{"compound": "CuGaCl3Br", "space_group": "P1", "method": "r2SCAN", "Debye temperature (elastic) [K]": 163.9}
{"compound": "Mg3Pb3Se5Te", "space_group": "P3m1", "method": "r2SCAN", "E_form [eV/atom]": -0.9}
{"compound": "titanium vanadium germanide TiVGe", "space_group": "I4/mmm", "method": "r2SCAN", "a [angstrom]": 3.594, "c [angstrom]": 13.94, "D_calc [g/cm3]": 6.326, "mean distance to the closest neighbouring atom [angstrom]": 2.583}
{"compound": "FeSi2C6P6", "space_group": "P-31m", "method": "HSE06", "calculated lowest direct bandgap [eV]": 0.917}
{"compound": "4H-metallic silver", "space_group": "P6_3/mmc", "system": "under uniaxial strain of +2% in the [11-20] direction, other dimensions fixed", "method": "LDA", "calculated Eg [eV]": 0.0, "observed": "unstrained Ag (Fm-3m): band gap 0 eV (a metal, no gap)"}
{"compound": "alpha-niobium(IV) oxide", "system": "+1.2% [001]/[110] shear strain", "method": "HSE06", "mean distance to the closest neighbouring atom [angstrom]": 1.947, "d_min(Nb–first shell) [angstrom]": 1.912, "d_max from Nb to its first coordination shell [angstrom]": 2.173}
{"compound": "WMoC", "space_group": "Pca21", "method": "optB88-vdW", "near-Fermi-level density of states (DOS, window half-width ≈ 0.4 eV) [states/eV per atom]": 0.552}
{"compound": "CdHgSeTe", "space_group": "Pmm2", "system": "+3% (010) biaxial strain", "method": "LAK", "atomic volume [Å3/atom]": 36}
{"compound": "MgZn3Hg2Te6", "space_group": "C2", "system": "+0.8% biaxial strain in the (001) plane", "method": "r2SCAN", "atomic volume [Å3/atom]": 32}
{"compound": "chromium gallium carbide Cr5Ga2C3", "space_group": "R-3m", "method": "MACE-MPA-0 (machine-learned potential)", "modulus of rigidity (Hill average) [GPa]": 86.04, "polycrystalline Young's modulus (Hill) [GPa]": 223.2, "C11 [GPa]": 313.7, "C12 [GPa]": 106.2, "C13 [GPa]": 129.0, "C33 [GPa]": 292.9}
{"compound": "SrCu2O3", "space_group": "Pmmn", "system": "at 5 GPa", "method": "HSE06", "calculated Eg [eV]": 0.0}
{"compound": "barium chromium nitride Ba3CrN3", "space_group": "Cmcm", "method": "MACE-MPA-0 (machine-learned potential)", "remark": "without LO-TO splitting", "highest-frequency Γ mode without LO–TO splitting [cm^-1]": 731}
{"compound": "intermetallic W2Ru5", "space_group": "R-3m", "method": "r2SCAN", "atomic volume [Å3/atom]": 14}
{"compound": "CdPb4S4Se", "space_group": "R3m", "system": "+1.5% uniaxial deformation along [11-20]", "method": "r2SCAN", "atomic volume [Å3/atom]": 26}
{"compound": "Y5Ge2O12", "space_group": "C2/m", "system": "-2.4% uniaxial deformation along [100]", "method": "r2SCAN", "a [angstrom]": 11.95, "lattice parameter b [angstrom]": 5.782, "c [angstrom]": 7.237, "D_calc [g/cm3]": 5.418, "mean distance to the closest neighbouring atom [angstrom]": 2.063, "d_min(Y–first shell) [angstrom]": 2.245}
{"compound": "hafnium niobium chromium nitride HfNbCrN3", "space_group": "C2/c", "method": "r2SCAN", "near-Fermi-level density of states (DOS, window half-width ≈ 0.4 eV) [states/eV per atom]": 0.365, "spin polarisation in the vicinity of the Fermi level [%]": 30.32, "maximum atom-resolved spin moment [Bohr magnetons]": 2.651, "ΔE relative to the Imm2 configuration [meV per atom]": -9.761}
{"compound": "cobalt platinum germanide Co6PtGe4", "space_group": "P3m1", "system": "-3% (0001) biaxial strain", "method": "PBEsol", "near-Fermi-level density of states (DOS, window half-width ≈ 0.4 eV) [states/eV per atom]": 1.069, "spin polarisation in the vicinity of the Fermi level [%]": -32.63, "maximum atom-resolved spin moment [Bohr magnetons]": 1.232, "elastic strain energy [meV per atom]": 23.67, "mean biaxial stress (tension positive) [GPa]": -9.556}
{"compound": "InGeBi", "space_group": "Pnma", "method": "PBEsol", "E_form [eV/atom]": 0.1}
{"compound": "intermetallic EuAg4Sn", "space_group": "F-43m", "method": "PBEsol", "near-Fermi-level density of states (DOS, window half-width ≈ 0.2 eV) [states/eV per atom]": 1.045, "spin polarisation in the vicinity of the Fermi level [%]": 90.88, "maximum atom-resolved spin moment [Bohr magnetons]": 6.550}
{"compound": "Ti2TaSiGe5", "space_group": "C2", "method": "SCAN+rVV10", "remark": "doubtful: it includes the strain energy of another functional's geometry", "E_form [eV/atom]": -0.4}
{"compound": "intermetallic Ru2CoPt4Cu", "space_group": "P4/mmm", "system": "-1% (001) biaxial strain", "method": "HSE06", "calculated Eg [eV]": 0.0}
{"compound": "CuGeSiP3", "space_group": "Cm", "system": "-0.75% (100) biaxial strain", "method": "HSE06", "near-Fermi-level density of states (DOS, window half-width ≈ 0.4 eV) [states/eV per atom]": 0.069}
{"compound": "Ag2InBS4", "space_group": "I-4", "method": "PET-OMAD-S (machine-learned potential)", "remark": "without LO-TO splitting", "highest-frequency Γ mode without LO–TO splitting [cm^-1]": 602}
{"compound": "manganese palladium platinum oxide MnPdPtO6", "space_group": "P-31c", "method": "r2SCAN+rVV10", "directional harmonic mean hole mass ⟨1/mh*⟩⁻¹ [m_0]": 2.792, "maximum atom-resolved spin moment [Bohr magnetons]": 2.915, "ΔE relative to the P312 configuration [meV per atom]": -0.359}